Simulation summary

Compound & Symmetry & Method & Remark & V/N [A^3/atom] & measured \\
\hline
Cd$_2$PbSTe$_2$ & P3m1, no. 156 & HSE06 & - & 35.7 & - \\
GeRb$_2$Zn & Cmcm, no. 63 & PBEsol & - & 33.5 & - \\
SnGe2C4Si & I-4 & PBEsol & - & 12.4 & - \\
Br$_3$InSn & R3c, no. 161 & PBEsol & - & 36.1 & - \\
Co2Pt6Ni & Fmmm & r2SCAN & - & 14.0 & - \\
Cs$_2$Ge$_2$Se$_4$Sr & C2/m, no. 12 & PBEsol & - & 31.2 & - \\
Mg2Sc2RhAg3 & I4/mmm & r²SCAN+rVV10 & - & 17.8 & - \\
Mo$_3$Ta & C2/m, no. 12 & r2SCAN & - & 16.1 & - \\
Bi3CuGeSe7 & P63 & PBEsol & - & 24.8 & - \\
Ag$_3$Mg & P6$_3$/mmc, no. 194 & r2SCAN & - & 17.5 & Ag3Mg (Pm-3m): volume = 17.34 Å³/atom (diffraction) \\
FeO$_4$S & Pmn2$_1$, no. 31 & HSE06 & not the ground state & 11.3 & FeO4S (Pnma): volume = 11.81 Å³/atom (293 K, diffraction) \\
Al$_5$N$_6$Sc & P31m, no. 157 & HSE06 & - & 10.9 & - \\
C$_4$Cr$_4$Mo$_2$NbZr & I4mm, no. 107 & PBEsol & - & 11.3 & - \\
MgPb$_4$SSe$_4$ & I4, no. 79 & r2SCAN & - & 27.5 & - \\
LaNiP$_2$Rh & P4/nmm, no. 129 & PET-OMat-S (machine-learned potential) & - & 16.1 & - \\
Zr4Se3Te5 & Pm & rVV10 & - & 29.5 & - \\
AlGa$_2$N$_3$Zr$_6$ & C2/m, no. 12 & MS1 & - & 16.2 & - \\
Ag$_2$InSn$_3$Zr$_2$ & Fmmm, no. 69 & PBEsol & - & 20.6 & - \\
La2SSe2 & Cmcm & PBEsol & - & 27.6 & - \\
Al$_3$Cu$_2$Sr$_4$ & C2/m, no. 12 & PBEsol & - & 27.2 & - \\
MoNb$_2$O$_{10}$W & P$\bar{4}$m2, no. 115 & MS0 & - & 14.3 & - \\
Na3CaTa4N8 & R-3m & PET-MAD-S 1.6 (machine-learned potential) & - & 11.8 & - \\
AsCuO$_4$ & I4$_1$md, no. 109 & optB88-vdW & - & 10.2 & - \\
BaGe$_3$Pt & I4mm, no. 107 & PET-OMAD-S (machine-learned potential) & - & 21.1 & volume = 21.31 Å³/atom (293 K, diffraction) \\
Br$_5$CsMgRb$_2$ & Immm, no. 71 & r²SCAN+SOC & - & 37.3 & - \\
ordered InTe$_{0.5}$S$_{0.5}$ & Ima2, no. 46 & PBEsol & - & 27.7 & - \\
Co$_3$CuMg$_2$O$_6$ & Pm, no. 6 & r2SCAN & not the ground state & 9.5 & - \\
O$_{12}$SeW$_3$ & C2, no. 5 & r2SCAN & - & 11.0 & - \\
Pb$_3$SSe$_3$Sn & Cm, no. 8 & PBEsol & doubtful: it relaxed to a cell whose proportions differ from the given one's by over 8% & 27.1 & - \\
AgCu$_2$LiSe$_4$Zr & P$\bar{4}$2m, no. 111 & TM & - & 22.3 & - \\
Ti2TaNb3Mn6 & I4mm & PBEsol & - & 13.5 & - \\
V3Cr3Ge2 & R32 & r2SCAN & - & 12.4 & - \\